First-principles data

Within PET-OMAD-S (machine-learned potential), CaMg2Bi2 in P-3m1 is found to have a V/N of 29.4 A^3/atom. Experiment gives it a volume of 29.76 Å³/atom (diffraction).
Within AM05, TiIn in Pm-3m is found to have an average vF of 2.286 10⁵ m/s.
Si4C in Cm (biaxially strained by +0.5% in the (0001) plane) was studied in r2SCAN, where its near-Fermi-level density of states (DOS, window half-width ≈ 0.2 eV) equals 0.083 states/eV per atom.
Sc2GeSiO7 in Cm (ε_biax = +3% in the (001) plane, all other strains zero) was studied in PBEsol, where its strain energy equals 19.93 meV/atom and its average in-plane normal stress (+ tensile, − compressive) equals 8.911 GPa.
ordered In0.75Ga0.25P in P-43m (ε_biax = -3% in the (001) plane, all other strains zero) was studied in PBEsol (remark: doubtful), where its CBM effective mass equals 0.09 m_0.
Within EAM (force field), B2 TiAl in Pm-3m is found to have a V/N of 17.6 A^3/atom.
ordered Sn0.5Ge0.25Si0.25O2 in P2/m (ε_biax = -3% in the (001) plane, all other strains zero) was studied in PBEsol (remark: without LO-TO splitting), where its ω_max(Γ) equals 914 1/cm.
PtPdSi2 in Pmc2_1 (+2% uniaxial strain parallel to [001]) was studied in PBEsol+SOC, where its calculated Eg equals 0.00 eV.
Within PBE, zincblende boron monophosphide in F-43m is found to have a ρ of 2.954 g cm⁻³, a mean nearest-neighbor separation of 1.969 Å, a lattice parameter a of 4.546 Å and a mean distance d_avg of the 4 nearest atoms from the B site of 1.969 Å. In experiments on it, the density is 2.97 g/cm³ (cubic) and a = 4.537 Å (zinc blende).
Within bond-order (force field), zincblende zinc telluride is found to have a bulk modulus K of 58 GPa. When ZnTe (F-43m) is measured, the bulk modulus is 52 GPa (zincblende, powder, high-pressure XRD).
Within HSE06, CaAl2Si2-type BaMg2As2 is found to have a calculated minimum direct band gap of 2.066 eV.
4H-germanium in P6_3/mmc was studied in Tersoff (force field), where its V/N equals 22.6 A^3/atom. As measured, Ge (Fd-3m) has a volume of 22.64 Å³/atom (298 K, diffraction).
Within PBEsol, ordered In0.2Al0.8N in R3m is found to have an εs of 9.5.
Within BLYP+D3, MgGeAs2 (magnesium germanium diarsenide) in Pna2_1 is found to have a V/N of 25.2 A^3/atom.
Within PET-OMAD-S (machine-learned potential), Hg5Se4Te in Imm2 is found to have a min. optical phonon freq. at Γ (imag. as negative) of 13.62 1/cm.
ordered NbWS3.5Se0.5 in P3m1 (+1.5% uniaxial strain parallel to [1-100]) was studied in PBE+D3(BJ), where its V/N equals 18.5 A^3/atom.
Within PBE+D3, GeSi2N4 in P2_1/m (ε_biax = +1.6% in the (001) plane, all other strains zero) is found to have a CBM effective mass of 0.47 m_0.
Within PBE, YAl3N4 in P3m1 (fixed InAl3N4 cell) is found to have a min. optical phonon freq. at Γ (imag. as negative) of 71.77 1/cm and an average high-frequency dielectric constant of 5.674.
Within PBEsol, Rh2Ni in P-3m1 is found to have a ρ of 11.61 g cm⁻³, a mean nearest-neighbor separation of 2.552 Å, a lattice parameter a of 2.635 Å, a c of 6.290 Å and a mean distance d_avg of the 12 nearest atoms from the Rh site of 2.623 Å.
Within r2SCAN, BaCdOSe in Pm is found to have a CBM effective mass of 0.32 m_0.
Within PBE+U, Mn2HgF6 in P4_2/mnm is found to have a net magnetic moment μ of 0.00 Bohr magnetons per atom.
orthorhombic NaTaO3 in Pnma (at 4 GPa) was studied in PBEsol, where its calculated Eg equals 2.79 eV. As measured, NaTaO3 (orthorhombic, Pnma) at ambient pressure has a band gap of 4.1 eV (direct).
ordered Hf0.5Ti0.5Ge in Amm2 (biaxially strained by +1% in the (001) plane) was studied in PBEsol (remark: doubtful), where its average vF equals 3.769 10⁵ m/s.
Within LDA, In4NAs3 in R3m (biaxially strained by +1.2% in the (10-10) plane) is found to have a c of 40.80 Å, a ρ of 5.957 g cm⁻³, a mean nearest-neighbor separation of 2.432 Å, a min. N–1NN distance of 2.145 Å, a largest N–ligand distance in the first coordination shell of 2.422 Å and a (10-10) out-of-plane strain of -1.150 %.